Calculated properties

orthorhombic CoNiB [Ima2] | vdW-DF2 | net spin moment 0.2 μ_B/atom
BaCaSn2O6 [Fm-3m] | PW91 | B0 145 GPa
monoclinic Nb4Ta2C3 [C2/m] | PET-OMat-S (machine-learned potential) | enthalpy of formation -0.5 eV/atom
TaAl3, (100) film, about 8 Å thick, with Cu for the outermost Al | PW91 | N(E) within ~0.2 eV of EF 0.904 states/eV per atom
rhombohedral ordered In0.5Al0.5Sb(11-20) surface [R3m], film thickness 9.1 Å | PBE0@PBE | calculated smallest valence-to-conduction band gap at the same k-point 2.130 eV
A15 Nb3Ge [Pm-3n], Al substituting for Ge, 1 in 8 | PET-MAD-S 1.6 (machine-learned potential) | energy of substitution 0.3 eV
chalcopyrite zinc tin diarsenide(110) surface, film thickness 4.1 Å | WC | ionization energy 5.2 eV
triclinic Ti4VCrC4 [P-1], S atom occupying a C lattice site (next to 2 Cr, 3 Ti and 1 V), on 1 of 12 sublattice sites | DFT (LDA) | energy of substitution 0.2 eV
NbSSe, Br substituting for Se in a sheet, 25% Br | RPBE (remark: doubtful) | workfunction 5.6 eV
calcite CaCO3 [R-3c], neutral Ca vacancy, 40-atom cell | DFT (PBEsol) | total spin moment ms of the cell 2 μB | maximum spin magnetic moment on a single atom 0.132 μB
FeSi-type RuSi [P213], (001) surface, 16.6 Å film | DFT (PBE) | E_surf 2.1 J/m²
MnZnAl4Te8 [P1], neutral Al vacancy (site 2 of 2), 28-atom cell, from the pure elements | DFT (PBEsol) | ΔEf 2.5 eV
hexagonal NbWS4 [P-6m2], neutral Nb vacancy, 24-atom supercell | PBE+D3(BJ) | mean radial displacement of the defect's first coordination shell (positive outward) 0.027 Å | maximum host-atom displacement 0.060 Å
B2 rhodium aluminide(110) surface [Pm-3m], film thickness 8.5 Å | DFT (PBEsol) | workfunction 4.8 eV
thortveitite-type cadmium pyrovanadate(110) surface, film thickness 16.6 Å | TPSS | E_vac − E_CBM 4.5 eV
rhombohedral FeCoSi4 [R-3m] | DFT (r2SCAN) | enthalpy of formation -0.2 eV/atom
zircon-type hafnium orthosilicate(110) surface, film thickness 4.7 Å | DFT (r2SCAN) | E_vac − E_CBM 3.6 eV
monoclinic MgCd2Zn3O6 [Cm], neutral Cd vacancy (site 2 of 2), 36-atom supercell | HSE03 | calculated largest gap near EF 1.374 eV | calculated energy gap between occupied and unoccupied states 0.020 eV | total spin moment ms of the cell 2 μB | maximum spin magnetic moment on a single atom 0.478 μB
α-zirconium monosilicide [Pnma] | DFT (PBEsol) | V/N 17 Å^3/atom; vs measured: volume = 17.41 Å³/atom (diffraction)
monoclinic ordered ReS0.75Se0.5Te0.75 [Cm] | r2SCAN+D3(BJ)-ATM | N(E) within ~0.4 eV of EF 0.286 states/eV per atom
Co2HfSi2 [I4/mmm], (100) surface, 5.6 Å film | DFT (PBE) | workfunction 4.5 eV
CuAu-I Al0.5Ga0.5As | DFT (PBE) | B0 64 GPa
monoclinic MnFeGe2(001) surface [P21], film thickness 9.4 Å | PET-OMat-S (machine-learned potential) | E_surf 1.4 J/m²
monoclinic CuTe2Cl [P21/c], nanosheet, layer count 3 | PET-OMat-S+D3(BJ) (machine-learned potential) | cleaving energy 0.5 J/m²
GaAlO3 [R-3], (0001) surface, 17.7 Å film | DFT (PBEsol) | ionization energy 6.7 eV
orthorhombic Ga2AlP3(100) surface [Imm2], film thickness 5.8 Å | DFT (PBEsol) | calculated energy band gap 0.4 eV
orthorhombic MgZn2O3(100) surface [Cmc21], film thickness 14.6 Å | rigid-ion Morse (force field) | E_surf 1.3 J/m²
hexagonal zirconium ruthenium phosphide(10-10) surface, film thickness 22.2 Å | DFT (PBE) (remark: doubtful: it includes the strain energy of another functional's geometry) | E_surf 2.2 J/m²
monoclinic ordered Sn0.25Ge0.75S0.25Se0.75 [Pm], neutral Se vacancy (next to 1 Ge and 2 Sn), 32-atom supercell | HSE06@PBE | calculated largest gap near EF 1.041 eV | calculated energy gap between occupied and unoccupied states 1.041 eV
orthorhombic ordered InP0.25Sb0.25As0.5 [Pmm2] | DFT (PBEsol) | mean bond length at the As site for 4-fold coordination 2.647 Å
NiAs-type PtSb [P63/mmc], (10-10) surface, 11.0 Å film | WC (remark: doubtful: it includes the strain energy of another functional's geometry) | E_surf 0.9 J/m²
orthorhombic Mg8O7N [Fmmm], two dopants in close proximity | DFT (PBE) (remark: doubtful: it includes the strain energy of another functional's geometry) | pair interaction energy (negative = attractive) -0.557 eV